We ran r2SCAN+rVV10 on Al2MoTe4 (P21/m) and found that its average volume per atom is 32.9 Å³/atom.
When BiMg2Se3F (P21/c) is calculated with r2SCAN+rVV10, the average volume per atom is 21.5 Å³/atom.
We ran r2SCAN on MgGa$_{2}$GeMo$_{2}$O$_{10}$ (P2/c, no. 13) and found that its average volume per atom is 10.5 Å³/atom.
When Ca4Pd3RhF16 (P-1) is calculated with HSE06, the average volume per atom is 14.2 Å³/atom.
We ran r2SCAN+U on MoNi$_{3}$O$_{6}$ (P-3m1, no. 164) and found that its average volume per atom is 10.7 Å³/atom.
We ran r2SCAN on VNi2Bi (P63/mmc) and found that its average volume per atom is 15.3 Å³/atom.
When VRhInO$_{6}$ (P4$_{2}$nm, no. 102) is calculated with r2SCAN, the average volume per atom is 10.9 Å³/atom.
When FeF$_{3}$ (iron trifluoride) (I-4, no. 82) is calculated with r2SCANh, the average volume per atom is 16.5 Å³/atom. In the lab, FeF3 (R-3c) shows a volume of 12.98 Å³/atom (diffraction).
When SnSiF (P1, no. 1) (no spin) is calculated with r2SCAN+rVV10, the average volume per atom is 21.2 Å³/atom.
When Zr$_{2}$GaScNaN$_{5}$ (R3m, no. 160) is calculated with r2SCAN, the average volume per atom is 12.4 Å³/atom.
When VZrSbO$_{7}$ (Cc, no. 9) is calculated with r2SCAN+rVV10, the average volume per atom is 11.5 Å³/atom.
We ran r2SCAN on In$_{3}$ScN$_{4}$ (P6$_{3}$mc, no. 186) and found that its average volume per atom is 15.3 Å³/atom.
We ran r2SCAN on CoSi$_{9}$ (R-3m, no. 166) and found that its average volume per atom is 18.3 Å³/atom.
We ran r2SCAN on Ti$_{2}$HfN$_{4}$ (C2/m, no. 12) and found that its average volume per atom is 11.6 Å³/atom.
When MgBaTe$_{2}$ (Pnma, no. 62) is calculated with r2SCAN+rVV10, the average volume per atom is 34.8 Å³/atom.
When Fe5Co2 (R-3m) is calculated with r2SCAN, the average volume per atom is 11.5 Å³/atom.
We ran r2SCAN on Sr5MnO6 (Pca21) and found that its average volume per atom is 16.9 Å³/atom.
When W$_{2}$Ti$_{3}$B$_{4}$C$_{3}$ (P-6m2, no. 187) is calculated with r2SCAN, the average volume per atom is 9.4 Å³/atom.
When Mo$_{2}$SrO$_{4}$ (P-1, no. 2) is calculated with r2SCAN, the average volume per atom is 12.9 Å³/atom.
When Ga$_{2}$ZnAs$_{2}$ (P3m1, no. 156) is calculated with r2SCAN+rVV10, the average volume per atom is 21.2 Å³/atom.
When TiHfSbSe$_{6}$ (C2/m, no. 12) is calculated with r2SCAN+rVV10, the average volume per atom is 25.0 Å³/atom.
When Ga$_{2}$Ag$_{3}$P$_{3}$ (P3, no. 143) is calculated with r2SCAN+rVV10, the average volume per atom is 19.1 Å³/atom.
When A15 triniobium aluminide (Pm-3n, no. 223) is calculated with r2SCAN, the average volume per atom is 17.4 Å³/atom.
When AuInHfO5 (C2/c) is calculated with r2SCAN, the average volume per atom is 13.6 Å³/atom.